Simulation summary

* Au-Cu-Hg compound AuCu3Hg4 (#123): SG4 volume 16.7 Å³ per atom
* YCu4Ag (F-43m): vdW-DF3-opt1 volume 14.5 Å³ per atom
* Ti-Ta-Mo-Al compound Ti3TaMoAl (#139): PET-MAD-S 1.6 (machine-learned potential) volume 16.6 Å³ per atom
* scandium indium nitride ScInN2 (#166): PET-OMAD-S (machine-learned potential) volume 11.8 Å³ per atom
* CSi3Sn2 (#44), -0.75% equibiaxial strain in (100): DFT (r2SCAN) volume 20.5 Å³ per atom
* indium bismuth tantalum oxide InBi3Ta4O16 (#1): DFT (r2SCAN) volume 13.2 Å³ per atom
* Cr3Si-type Nb3Sb, under an applied pressure of 2 GPa: DFT (PBEsol) volume 17.7 Å³ per atom [experiment: Nb3Sb (Pm-3n) at ambient pressure: volume 18.19 Å³/atom (diffraction)]
* wolframite-type O4ScTa, -0.75% equibiaxial strain in (010): DFT (r2SCAN) volume 11.6 Å³ per atom
* TaWNb2C4 (Pmm2): LAK volume 11.6 Å³ per atom
* scandium oxide Sc3O (#193): DFT (r2SCAN) volume 18.3 Å³ per atom
* anticotunnite Li2O, -0.8% strain applied along the [100] axis: rigid-ion Morse (force field) volume 7.7 Å³ per atom [experiment: unstrained Li2O (Fm-3m): volume 8.23 Å³/atom (diffraction)]
* rutile-type O2Zr (#136), under an applied pressure of 6 GPa: DFT (PBEsol) volume 12.4 Å³ per atom [experiment: O2Zr (P21/c) at ambient pressure: volume 11.70 Å³/atom (diffraction)]
* yttrium rhodium carbide YRhC2 (#38): PET-MAD-S 1.6 (machine-learned potential) volume 13.3 Å³ per atom
* SnGeSi6 (Pmm2), at 1 GPa: PET-OMAD-S (machine-learned potential) volume 21.6 Å³ per atom
* gold fluoride AuF2 (#64): HSE06+D3(BJ) volume 16.2 Å³ per atom
* lithium silver gold telluride Li4AgAu3Te4 (#12): DFT (PBEsol) volume 24.8 Å³ per atom
* B3 MgSe, +3% equibiaxial strain in (001): DFT (r2SCAN) volume 26.7 Å³ per atom
* strontium yttrium zinc silicide SrYZn2Si2 (#164): MACE-MPA-0 (machine-learned potential) volume 21.7 Å³ per atom
* InAlPAs (Pmm2): DFT (r2SCAN) volume 24.2 Å³ per atom
* iron tantalum oxide FeTaO4 (#22): N12 volume 12.0 Å³ per atom
* CdPb6STe6 (#160), -1.5% equibiaxial strain in (0001): DFT (PBEsol) volume 30.8 Å³ per atom
* AsB3InN3 (#156): DFT (PBEsol) volume 12.1 Å³ per atom
* scheelite CaO4W: PET-MAD-S 1.6 (machine-learned potential) volume 13.0 Å³ per atom [experiment: volume 13.02 Å³/atom (298 K, diffraction)]
* Si2Te3S (Cm): r2SCAN+D3(BJ) volume 33.0 Å³ per atom
* scandium oxide Sc2O3 (#12): MACE-MPA-0+D3(BJ) (machine-learned potential) volume 12.1 Å³ per atom [experiment: Sc2O3 (Ia-3): volume 11.80 Å³/atom (diffraction)]
* FeTaF6 (Fm-3m), +2% uniaxial strain along [001]: DFT (r2SCAN) volume 16.4 Å³ per atom
* cadmium mercury zinc telluride CdHg2ZnTe4 (#115), -2% equibiaxial strain in (110): DFT (r2SCAN) volume 33.1 Å³ per atom
* PbSSeSn (#10), -0.5% strain applied along the [100] axis: hybrid DFT (HSE06) volume 27.1 Å³ per atom
* CdZn3Se3Te (P3m1), +1.5% uniaxial strain along [11-20]: hybrid DFT (HSE06) volume 26.1 Å³ per atom
* Sr2ScSbO6 (C2/m): DFT (r2SCAN) volume 13.0 Å³ per atom
* NiAs-type AsTi (#194), under an applied pressure of 4 GPa: hybrid DFT (HSE06) volume 16.8 Å³ per atom
* Li-Ag compound LiAg3 (#221): hybrid DFT (HSE06) volume 17.0 Å³ per atom